DFT results

When Sc5GeSeS4 (C2/m) (+3.6% biaxial strain in the (010) plane, other dimensions held) is calculated with r²SCAN, the D(E) averaged from about 0.4 eV below to about 0.4 eV above EF is 0.252 states/eV per atom, the strain energy Es is 29.35 meV atom⁻¹ and the avg. in-plane stress (+ = tension) is 5.854 GPa.
We ran rev-vdW-DF2 on Sb4S3Se2Te (P3m1) and found that its E_f is -0.28 eV per atom.
We ran MVS on Mg2SnO4 (C2/m) (+0.75% uniaxial strain along [100]) and found that its electron band mass is 0.33 m₀.
When PrNi5 (P6/mmm) (+1.6% biaxial strain in the (0001) plane) is calculated with GGA-PBEsol, the avg. in-plane stress (+ = tension) is 2.496 GPa.
We ran r²SCAN on BaSrNiSbO6 (F-43m) (-1% biaxial strain in the (001) plane) and found that its average volume per atom is 12.3 A^3/atom.
When K2SnSeTe (P21/m) is calculated with GGA-PBEsol, the theoretical lowest direct band-gap energy E_dir is 1.130 eV.
We ran MACE-MPA-0 (machine-learned potential) on Ru4Rh3Co (Pm) (+1.6% biaxial strain in the (001) plane) and found that its strain energy Es is 12.93 meV atom⁻¹ and its avg. in-plane stress (+ = tension) is 9.085 GPa.
When Cs2KVBr6 (Fm-3m) (no spin) is calculated with r²SCAN, the average volume per atom is 35.8 A^3/atom.
We ran GGA-PBEsol on Mo2WMn6Si3 (C2/m) and found that its E_f is -0.31 eV per atom.
We ran rSCAN on Ga3SbSe2Te4 (Pm) (remark: doubtful: it includes the strain energy of another functional's geometry) and found that its E_f is -0.30 eV per atom.
When Cs2MoBr5I (I4mm) (-1.5% biaxial strain in the (001) plane) is calculated with GGA-PBEsol, the theoretical band gap Eg is 0.00 eV.
We ran PET-OMat-S (machine-learned potential) on CrRu2ZnCd (Pmmn) (remark: without LO-TO splitting) and found that its top zone-centre optical mode is 286 cm^-1.
We ran SCAN+rVV10 on Cr3Al4 (I4/mmm) (-1.6% biaxial strain in the (001) plane) and found that its net spin moment is 0.30 μB per atom.
When TiWO5 (Pmc21) is calculated with PET-OMAD-S (machine-learned potential), the polycrystalline shear modulus in the Voigt-Reuss-Hill approximation is 36.95 GPa, the VRH-averaged elastic modulus E is 86.76 GPa, the Poisson's ratio νH in the Hill approximation is 0.174, the longitudinal wave velocity of the polycrystalline aggregate is 4.481 km/s, the polycrystalline shear wave velocity is 2.815 km/s and the Debye temperature derived from elastic moduli is 367.3 K.
We ran r2SCAN+rVV10 on cubic Laves phase CaPt2 and found that its average volume per atom is 18.6 A^3/atom.
We ran r2SCAN+SOC on TiGe2 (I4/mmm) and found that its average volume per atom is 16.1 A^3/atom. In experiments on TiGe2 (Fddd), the volume is 15.97 Å³/atom (diffraction).
We ran r²SCAN on InAl3N2P2 (Cmm2) (on the lattice of InAl3N2As2) (remark: doubtful: it relaxed to a cell whose proportions differ from the given one's by over 8%) and found that its D(E) averaged from about 0.2 eV below to about 0.2 eV above EF is 0.098 states/eV per atom.
We ran GGA-PBEsol on Sr2CoNbO6 (Fm-3m) and found that its average volume per atom is 11.5 A^3/atom.
When Rb2MgPo2 (Ibam) is calculated with r²SCAN, the E_f is -1.08 eV per atom.
We ran r2SCAN+D3(BJ) on La2CCl2 (P-3m1) and found that its average volume per atom is 25.9 A^3/atom.
We ran vdW-DF3-opt1 on C12H10I2ZnN2O4 (P-1) and found that its hole effective mass (harmonic mean over directions) is 0.748 m₀.
We ran GGA-PBEsol on Ti3Co5 (P4/mmm) and found that its E_f is -0.27 eV per atom.
We ran PET-OMAD-S (machine-learned potential) on Nb3ZnIn2 (P4/mmm) (at 6 GPa) and found that its average volume per atom is 17.1 A^3/atom.
When HfAg (P4/nmm) (+1.5% shear strain between [100] and [001]) is calculated with CHGNet 0.3.0 (machine-learned potential), the strain energy Es is 0.598 meV atom⁻¹ and the shear stress is 0.638 GPa.
We ran GGA-PBEsol on Sr6SSe3Te2 (C2/m) and found that its hole effective mass (harmonic mean over directions) is 0.398 m₀.
When LaLuO3 (P2/c) is calculated with r²SCAN, the theoretical band gap Eg is 4.20 eV. As measured, LaLuO3 (Pnma) has an optical gap of 5.6 eV (at an unstated temperature, on a single crystal).
When TiNi5 (Cmmm) (-0.75% biaxial strain in the (001) plane) is calculated with SevenNet-l3i5 (machine-learned potential), the average volume per atom is 11.3 A^3/atom.
When Mn2AlZn (P4/mmm) is calculated with LAK, the E_f is -0.15 eV per atom.
We ran r²SCAN on ZrRuSi (Pnma) (-2.4% uniaxial strain along [001]) and found that its D(E) averaged from about 0.4 eV below to about 0.4 eV above EF is 0.418 states/eV per atom, its strain energy Es is 3.572 meV atom⁻¹ and its uniaxial stress (tension positive) is -2.976 GPa.
When Ta7Ni (I4/mmm) is calculated with BEEF-vdW, the D(E) averaged from about 0.2 eV below to about 0.2 eV above EF is 0.777 states/eV per atom.
We ran v2-sregTM on B2 NiMn (Pm-3m) (+2% uniaxial strain along [001], other dimensions held) and found that its net spin moment is 2.24 μB per atom.
We ran r²SCAN on Ir3Si (Fm-3m) and found that its crystallographic density Dx is 17.69 g/cm3, its average nearest-neighbor distance is 2.641 Å, its a-axis length is 6.100 Å and its average Ir-site bond length (8 nearest neighbors) is 2.641 Å. Measurements on Ir3Si (SeTl type, I4/mcm) find a density of 18.52 g/cm³.